DFT results

EV93 predicts that the (001) surface plane of CsAuTe2Se in C2/c (film 11.4 angstroms in thickness) has a calculated direct gap E_g,dir of 1.198 eV.

DFT-r2SCAN predicts that the (11-20) surface of MgO in P63mc (4.9 Å film) has a calculated direct gap E_g,dir of 3.277 eV. Experiment gives bulk MgO (rocksalt, Fm-3m) a band gap of 7.77 eV (300 K).

DFT-HSE06 predicts that the (11-20) surface of InAlPSb in P3m1 (4.2 Å film) has a calculated direct gap E_g,dir of 2.389 eV.

HSEsol+SOC predicts that the (110) surface plane of BaZnP in C2/m (film 11.7 angstroms in thickness) has a calculated direct gap E_g,dir of 0.894 eV.

rMS-RPBEl gives Cu2HgSiS2Se2 in Fmm2 a calculated direct gap E_g,dir of 0.459 eV.

DFT-PBEsol gives the (110) surface plane of B2CS in I-42d (film 5.8 angstroms in thickness) a calculated direct gap E_g,dir of 1.181 eV.

HISS+SOC predicts that the (101) surface of Rb2TeO2F4 in I4/m (20.4 Å film) has a calculated direct gap E_g,dir of 6.399 eV.

MS2 predicts that a sheet of ilmenite-type SnTiO3 in R-3 (2L) has a calculated direct gap E_g,dir of 1.860 eV.

PBEsol+D3 gives a sheet of AsSe2 in C2/m (2L) a calculated direct gap E_g,dir of 1.130 eV.

r2SCAN+D3(BJ) predicts that a sheet of BiSbTe3 in P2_1/m (2L) has a calculated direct gap E_g,dir of 0.747 eV.

TM predicts that the (001) surface plane of CaPtH4 in Immm (film 10.2 angstroms in thickness) has a calculated direct gap E_g,dir of 1.645 eV.

DFT-HSE06 gives ScCuSe2 in P3m1 a calculated direct gap E_g,dir of 2.308 eV.

DFT-HSE06 predicts that the (010) surface plane of Cu2ZnSiO4 in C2/m (film 5.6 angstroms in thickness) has a calculated direct gap E_g,dir of 2.826 eV.

DFT-r2SCAN predicts that the (001) surface plane of NaO4I in C2/c (film 5.9 angstroms in thickness) has a calculated direct gap E_g,dir of 3.132 eV.

HSE06+D3 gives a sheet of CdCl2-type NiO2 (4L) a calculated direct gap E_g,dir of 2.904 eV.

r2SCAN+D3(BJ)-ATM predicts that the (100) surface plane of KCd2F5 in Immm (film 8.7 angstroms in thickness) has a calculated direct gap E_g,dir of 3.997 eV.

HSEsol+SOC predicts that CaMgGe in Pnma has a calculated direct gap E_g,dir of 0.348 eV.

HSE12s gives InB3N4 in P3m1 a calculated direct gap E_g,dir of 1.139 eV.

PBE0@PBE gives the (11-20) surface of MgBeSe2 in P3m1 (7.8 Å film) a calculated direct gap E_g,dir of 4.708 eV.

DFT-HSE06 predicts that the (11-20) surface plane of Na4AgI5 in R-3m (film 8.9 angstroms in thickness) has a calculated direct gap E_g,dir of 3.743 eV.

HSEsol gives SiTe in C2 a calculated direct gap E_g,dir of 1.110 eV.

DFT-HSE06 predicts that the (11-20) surface of Ca2H3Br in P-3m1 (11.6 Å film) has a calculated direct gap E_g,dir of 2.914 eV.

HISS predicts that the (11-20) surface plane of Ge6SiC in R3m (film 9.5 angstroms in thickness) has a calculated direct gap E_g,dir of 0.576 eV.

DFT-HSE06 predicts that YTaN2O in Pmc21 has a calculated direct gap E_g,dir of 3.802 eV. In experiments on YTaN2O (alloy, Pnma), the band gap is 2.1 eV (diffuse reflectance).

DFT-r2SCAN gives the (110) surface plane of Sr2P2O7 in C2/m (film 17.0 angstroms in thickness) a calculated direct gap E_g,dir of 4.972 eV.

PBEsol+D3 gives the (010) surface of BaCF in C2/m (10.8 Å film) a calculated direct gap E_g,dir of 3.040 eV.

HSE06+D3 predicts that a sheet of Sc2Se3 in P-3m1 (2L) has a calculated direct gap E_g,dir of 2.914 eV. Experiment gives bulk Sc2Se3 (Fddd) a band gap of 2.13 eV.

WC predicts that the (010) surface plane of GaAlS2Se in Cm (film 7.5 angstroms in thickness) has a calculated direct gap E_g,dir of 2.096 eV.

HISS predicts that the (110) surface plane of ZnCN2 in I-42d (film 6.2 angstroms in thickness) (remark: doubtful: the cells may differ in a second way, such as a distortion that only some of them made, so their differences needn't come from the stated change) has a calculated direct gap E_g,dir of 5.995 eV.

DFT-r2SCAN gives the (010) surface plane of ordered Mg0.5Cd0.25Zn0.25Se in Cm (film 8.3 angstroms in thickness) a calculated direct gap E_g,dir of 2.753 eV.

HISS predicts that the (10-10) surface of Sc2S3 in R-3c (3.7 Å film) has a calculated direct gap E_g,dir of 4.186 eV. In experiments on bulk Sc2S3 (Fddd), the band gap is 2.8 eV.

sX-LDA gives the (010) surface plane of Cd2HgSSe2 in Cmc2_1 (film 11.0 angstroms in thickness) a calculated direct gap E_g,dir of 1.545 eV.